DFT results

AgTa4S8 (P63mc); DFT (r2SCAN); B0 54 GPa
Na3Sr2TaO6 (Fddd); DFT (r2SCAN); rigidity modulus 40 GPa; Young's modulus E 101 GPa
ordered Sc0.8In0.2N (I4/m); DFT (r2SCAN); calculated density 5.21 g/cm³; formation energy with respect to competing phases 59 meV per atom; cohesive energy Ec 5.95 eV per atom
CsVTeO6 (Ima2); hybrid DFT (HSE06); calculated direct band gap 3.48 eV
(001)-oriented Ru2PdPt surface (P2/m); DFT (r2SCAN); surface energy γ 1.31 J/m2
Ce6UO15 (P3m1); DFT (r2SCAN); rigidity modulus 62 GPa; Young's modulus E 165 GPa
La12AgBiMg5Pt5O36 (P-1); HSEsol; mean atomic volume 12.6 A^3/atom
Gd4InAl3Ta2O16 (P21); r2SCAN+rVV10; calculated density 7.62 g/cm³; formation energy with respect to competing phases 64 meV per atom; cohesive energy Ec 6.96 eV per atom
Nd8PaO4(AsO4)7 (P1); DFT (r2SCAN); mean atomic volume 13.5 A^3/atom
ordered Mg0.75Zn0.25Te (I-42m); DFT (r2SCAN); calculated density 4.15 g/cm³; formation energy with respect to competing phases 12 meV per atom; cohesive energy Ec 2.89 eV per atom
TaReO6 (P21), interstitial Ag; DFT (r2SCAN); relaxation volume Ω_rel of an interstitial silver atom 22.5 Å³; change in total magnetic moment of the cell on adding one Ag atom 0.00 μ_B
silver indium telluride (Pna21); r2SCAN+rVV10; heat of formation -0.32 eV per atom; vs experiment: AgInTe2 (I-42d): formation enthalpy = -123 kJ/mol
LiCr4N5 (P-1); DFT (r2SCAN); B0 227 GPa
ThTe4 (I422); hybrid DFT (HSE06); calculated direct band gap 1.15 eV; calculated electronic band gap Eg with SOC included 0.24 eV
B5C2N5 (P2/c); hybrid DFT (HSE06); calculated bandgap energy 2.35 eV
Y2Ir (Pnnm); DFT (r2SCAN); rigidity modulus 15 GPa; Young's modulus E 43 GPa
CsMgTeF (P-42m); hybrid DFT (HSE06); calculated direct band gap 3.33 eV
Pb15Zr16PoO48 (Cm); DFT (r2SCAN); mean atomic volume 14.4 A^3/atom
Y8AlSi2O16(AsO4) (P1); DFT (r2SCAN); mean atomic volume 13.7 A^3/atom
(10-14)-oriented Al3ReO6 surface (R-3); DFT (r2SCAN); surface energy γ 1.76 J/m2
K2VSbSeS4 (Pnma); r2SCAN+rVV10; calculated density 3.03 g/cm³; formation energy with respect to competing phases 7 meV per atom; cohesive energy Ec 3.76 eV per atom
NiThO3 (Pnma); r2SCAN+U; largest local moment 1.65 μ_B; μ_0M_s 0.00 T; energy of the lowest non-ferromagnetic order relative to the ferromagnetic state -62 meV per magnetic atom
pyroxmangite (manganese metasilicate) (P-1); r2SCAN+U (remark: the magnetic order is undecided); total magnetic moment per atom 0.00 μB per atom
LiNi2Ge2 (P-3m1), (11-20) surface; DFT (r2SCAN) (remark: on (11−20), with the saddle 0.27 eV below the gas); kinetic barrier to dissociative adsorption of H2O gas with the r2SCAN meta-GGA 0.00 eV
Cs2NaTaTe4 (Fddd); r2SCAN+rVV10; total magnetic moment per atom 0.00 μB per atom
BaPtI (Pnma); r2SCAN+rVV10; rigidity modulus 15 GPa; Young's modulus E 39 GPa
Na2Ti9N12 (C2/m); DFT-PBEsol; heat of formation -1.51 eV per atom
Mn2FeRh4Sn (Pmmn); DFT (r2SCAN); heat of formation -0.48 eV per atom
YZrAsS (R3m); DFT-PBEsol; total magnetic moment per atom 0.00 μB per atom
hexagonal lanthanum oxysulfide; DFT (r2SCAN); heat of formation -3.47 eV per atom; vs experiment: formation enthalpy = -1724 kJ/mol (powder, average of compiled experimental values)
211 MAX phase Ti2AlC; DFT (r2SCAN); rigidity modulus 124 GPa; Young's modulus E 289 GPa; vs experiment: shear modulus = 116 GPa (ceramic), Young's modulus = 270 GPa (ceramic)
La4CuSb4 (I-42m); DFT (r2SCAN); mean atomic volume 31.9 A^3/atom